Formula  Symmetry  System  Functional  Remark  Result  observed
Ge3Bi2Te6  R-3m  -  r2SCAN+rVV10  -  lattice constant a 4.283 Å; unit-cell parameter c 62.77 Å; mass per unit volume 7.001 g/cm³; mean distance to the closest neighbouring atom 3.004 Å  a = 4.273, c = 62.634 Å (powder X-ray diffraction), density 7.15 g/cm³ (hexagonal)
Gd3Cu3Ga8  Immm  -  PBE+U  -  lattice constant a 4.271 Å; cell length b 9.563 Å; unit-cell parameter c 12.49 Å  -
ordered HgSnAs0.5Sb1.5  P1  -  PBEsol  -  lattice constant a 6.421 Å; cell length b 6.434 Å; unit-cell parameter c 7.770 Å; mass per unit volume 6.837 g/cm³; mean distance to the closest neighbouring atom 2.704 Å  -
CdSb2  P-3m1  -  r2SCAN  -  lattice constant a 4.186 Å; unit-cell parameter c 5.576 Å; mass per unit volume 6.985 g/cm³; mean distance to the closest neighbouring atom 3.020 Å  -
CePt4In  F-43m  -  r2SCAN  -  lattice constant a 7.622 Å; mass per unit volume 15.53 g/cm³; mean distance to the closest neighbouring atom 2.841 Å; shortest Ce nearest-neighbour distance 3.161 Å; longest Ce–neighbour distance in the first coordination sphere 3.300 Å  -
CrCo7  P4/mmm  -  PBEsol  doubtful  lattice constant a 4.900 Å; unit-cell parameter c 3.444 Å; mass per unit volume 9.328 g/cm³; mean distance to the closest neighbouring atom 2.442 Å; shortest Co nearest-neighbour distance 2.441 Å; longest Co–neighbour distance in the first coordination sphere 2.454 Å  -
tetragonal YC2  -  under uniaxial strain of -1% in the [110] direction  r2SCAN  -  lattice constant a 3.662 Å; unit-cell parameter c 6.187 Å; mass per unit volume 4.520 g/cm³; mean distance to the closest neighbouring atom 1.678 Å; shortest Y nearest-neighbour distance 2.447 Å; longest Y–neighbour distance in the first coordination sphere 2.685 Å  unstrained YC2 (tetragonal, CaC2 type, I4/mmm): a = 3.66, c = 6.169 Å; unstrained YC2 (tetragonal, I4/mmm): density 4.53 g/cm³ (theoretical)
TaIr3Al2  P4/mmm  at 5 GPa  r2SCAN  -  lattice constant a 2.900 Å; unit-cell parameter c 9.946 Å; mass per unit volume 16.11 g/cm³; mean distance to the closest neighbouring atom 2.600 Å; shortest Al nearest-neighbour distance 2.559 Å; longest Al–neighbour distance in the first coordination sphere 2.568 Å  -
Y4Po3Te  Pm-3m  -  r2SCAN  -  lattice constant a 6.294 Å; mass per unit volume 7.392 g/cm³; mean distance to the closest neighbouring atom 3.147 Å  -
W2CoNiSi2  R-3m  -  r2SCAN  -  lattice constant a 3.982 Å; unit-cell parameter c 19.06 Å; mass per unit volume 10.31 g/cm³; mean distance to the closest neighbouring atom 2.411 Å  -
Ba2AgPd3Zn4  C222  -  r2SCAN  -  lattice constant a 6.465 Å; cell length b 10.22 Å; unit-cell parameter c 6.503 Å; mass per unit volume 7.447 g/cm³; mean distance to the closest neighbouring atom 2.734 Å  -
IrMoO5  Amm2  -  r2SCAN  -  lattice constant a 3.761 Å; cell length b 3.922 Å; unit-cell parameter c 12.39 Å; mass per unit volume 6.690 g/cm³; mean distance to the closest neighbouring atom 1.885 Å; shortest O nearest-neighbour distance 1.769 Å  -
NbAs2  C2/m  -3% isotropic strain within the (100) plane  r2SCAN  -  lattice constant a 9.407 Å; cell length b 3.312 Å; unit-cell parameter c 7.601 Å; mass per unit volume 7.715 g/cm³; mean distance to the closest neighbouring atom 2.587 Å; shortest As nearest-neighbour distance 2.445 Å  NbAs2 (C2/m): a = 9.354, b = 3.381, c = 7.799 Å (on the paper's own axes); unstrained NbAs2 (monoclinic, C2/m): density 7.41 g/cm³
ordered Hf0.75Ti0.25Se2  -  nanosheet  r2SCAN  -  lattice constant a 3.729 Å; cell length b 12.90 Å; mean distance to the closest neighbouring atom 2.628 Å; z_max − z_min of the atomic positions 3.156 Å  -
MgCu2In2S5  P1  Cm order  r2SCAN  -  lattice constant a 3.953 Å; cell length b 5.510 Å; unit-cell parameter c 10.43 Å; mass per unit volume 4.181 g/cm³; mean distance to the closest neighbouring atom 2.353 Å  -
Ca4Sn2S3O5  Pm  -0.5% biaxial strain in the (001) plane  HSE06  -  lattice constant a 6.623 Å; cell length b 3.450 Å; unit-cell parameter c 10.95 Å; mass per unit volume 3.925 g/cm³; mean distance to the closest neighbouring atom 2.259 Å; shortest Ca nearest-neighbour distance 2.245 Å  -
Ba3Ta2CrO9  P-3m1  -  r2SCAN  -  lattice constant a 5.725 Å; unit-cell parameter c 7.021 Å; mass per unit volume 8.082 g/cm³; mean distance to the closest neighbouring atom 2.174 Å; shortest Cr nearest-neighbour distance 2.036 Å; longest Cr–neighbour distance in the first coordination sphere 2.036 Å  -
BaRuAs  P4/nmm  -  rVV10  -  lattice constant a 4.250 Å; unit-cell parameter c 9.558 Å; mass per unit volume 6.027 g/cm³; mean distance to the closest neighbouring atom 2.785 Å  -
K2LiNiF6  Fm-3m  -  PBE+U  -  lattice constant a 8.058 Å  -
CrPd3  I4/mmm  at p = 2.5 GPa  r2SCAN  -  lattice constant a 3.902 Å; unit-cell parameter c 15.38 Å; mass per unit volume 10.53 g/cm³; mean distance to the closest neighbouring atom 2.733 Å; shortest Cr nearest-neighbour distance 2.733 Å; longest Cr–neighbour distance in the first coordination sphere 2.759 Å  -
Ti2InN  P63/mmc  -0.8% uniaxial strain along [1-100]  r2SCAN  -  lattice constant a 3.055 Å; unit-cell parameter c 14.08 Å; mass per unit volume 6.523 g/cm³; mean distance to the closest neighbouring atom 2.312 Å; shortest In nearest-neighbour distance 2.974 Å; longest In–neighbour distance in the first coordination sphere 3.076 Å  unstrained Ti2InN (hexagonal, P63/mmc): a = 3.07, c = 13.97 Å, density 6.54 g/cm³ (X-ray density)
CdAl2O4  P21/m  +1% biaxial strain in the (001) plane  r2SCAN  -  lattice constant a 5.617 Å; cell length b 3.751 Å; unit-cell parameter c 6.953 Å; mass per unit volume 5.271 g/cm³; mean distance to the closest neighbouring atom 1.932 Å; shortest Cd nearest-neighbour distance 2.205 Å  -
ordered ZnS0.25Se0.75  Pmn21  -  HSE06  -  lattice constant a 7.951 Å; cell length b 6.886 Å; unit-cell parameter c 6.520 Å; mass per unit volume 4.936 g/cm³; mean distance to the closest neighbouring atom 2.396 Å  -
Zr2N2Te  Immm  -  HSE06  -  lattice constant a 3.730 Å; cell length b 4.099 Å; unit-cell parameter c 12.72 Å; mass per unit volume 5.774 g/cm³; mean distance to the closest neighbouring atom 2.312 Å; shortest Te nearest-neighbour distance 2.983 Å  -